PBEsol run on Hf5NbN6 (C2/m) finished: shortest bond length from N to its first coordination sphere = 2.192 Å, maximum distance from N to its first-shell neighbors = 2.281 Å
PBEsol run on gamma-TiAl (P4/mmm, No. 123), ε_[100] = -1%, uniaxial (remark: without LO-TO splitting) finished: highest-frequency Γ mode without LO–TO splitting = 310 cm^-1
PBEsol run on thiospinel CuCr₂S₄, initial structure: I41/amd finished: DOS within ~0.4 eV of E_F = 0.414 states/eV per atom, electron spin polarization in an energy window around E_F = 81.55 %, maximum spin magnetic moment on a single atom = 2.645 Bohr magnetons
PBEsol run on Ag2ZnC4N4S4 (C2/c), +0.75% uniaxial strain along [100] finished: elastic strain energy = 0.098 meV atom⁻¹, uniaxial tensile stress (negative in compression) = 0.211 GPa
PET-OMAD-S (machine-learned potential) run on rhombohedral BiAlO₃ (R3c, No. 161), +5.4% shear deformation between [0001] and [11̄00] finished: elastic strain energy = 6.547 meV atom⁻¹, shear component of the stress tensor = 3.387 GPa
HSE06@PBE run on K5AgS3 (P-62m) finished: calculated lowest direct bandgap = 2.146 eV
PW91 run on Sr2HfPbO6 (P4/mmm) finished: calculated electronic band gap = 0.55 eV
LDA run on CaSnO2 (P4mm) finished: m_e* = 0.35 m0
rev-vdW-DF2 run on H₂MnO₂ (C2/m, No. 12), ε_[100] = +2%, uniaxial finished: maximum spin magnetic moment on a single atom = 4.469 Bohr magnetons, elastic strain energy = 0.740 meV atom⁻¹, uniaxial tensile stress (negative in compression) = 1.803 GPa; vs experiment: unstrained H2MnO2 (P-3m1): ordered moment 4.95 μB (powder, for Mn, low-temperature magnetic structure determination)
r2SCAN run on SrPd2As2 (I4/mmm), at 2 GPa finished: DOS within ~0.2 eV of E_F = 0.368 states/eV per atom
HSE03 run on ordered Na₂S₀.₅Se₀.₅ (Amm2, No. 38), at the lattice parameters of Ag₄SSe finished: calculated electronic band gap = 2.47 eV
r2SCAN run on Ta₃AlC₂ (tantalum aluminum carbide) (P6₃/mmc, No. 194) finished: DOS within ~0.4 eV of E_F = 0.182 states/eV per atom
HSE06@PBE run on ordered Mg₀.₅Zn₀.₅O (R3̄m, No. 166), (0001) biaxial strain, ε = -1.5% finished: calculated lowest direct bandgap = 4.959 eV; vs experiment: Mg0.5Zn0.5O (alloy, P63mc): band gap 4.5 eV (film)
Stillinger-Weber (force field) run on wurtzite GaN (P6₃mc, No. 186), ε_[11̄00] = -1%, uniaxial finished: lowest optical-branch frequency at the BZ center (negative for an imaginary mode) = 171.5 cm^-1
PBEsol run on CdNaO₂ (cadmium sodium oxide) (P4/mmm, No. 123) finished: mass per unit volume = 5.739 g cm⁻³, mean nearest-neighbor separation = 2.243 Å, a-axis length = 3.286 Å, c = 4.485 Å, avg. NN distance at the Cd site (6 neighbors) = 2.297 Å
PBEsol+D3(BJ) run on Al (Fm-3m) finished: DOS within ~0.2 eV of E_F = 0.371 states/eV per atom, mean Fermi velocity ⟨v_F⟩ = 14.83 10⁵ m/s
PET-OMat-S (machine-learned potential) run on InCd₃ intermetallic (Pm3̄m, No. 221) finished: formation energy = 0.02 eV/atom
PBE run on Si₂CGe (P4̄m2, No. 115), (001) biaxial strain, ε = +2% finished: lattice strain perpendicular to the (001) planes = -1.678 %
PET-OMAD-S (machine-learned potential) run on BaCd₂P₂ (barium cadmium phosphide) (P3̄m1, No. 164) finished: B_0 = 54 GPa
r2SCAN run on MgZn₂O₃ (magnesium zinc oxide) (Imm2, No. 44), at a pressure of 20 GPa finished: atomic volume = 10.6 A^3/atom
PBE run on MgTiO3 (C2/m), +2% biaxial strain in the (001) plane finished: calculated electronic band gap = 2.72 eV; vs experiment: unstrained MgTiO3 (R-3): band gap 3.7 eV (298 K)
PBE run on layered LiCoO₂ finished: calculated electronic band gap = 1.02 eV
TPSS run on PbZrO₃ (lead zirconium oxide) (Pm3̄m, No. 221), at the lattice parameters of PbTiO₃ finished: B_0 = 322 GPa; vs experiment: unstrained PbZrO3 (Pbam): bulk modulus 102 GPa
PBE run on AuTe₂Cl (Cmcm, No. 63), ε_[100] = -0.5%, uniaxial finished: elastic strain energy = 0.176 meV atom⁻¹, uniaxial tensile stress (negative in compression) = -0.398 GPa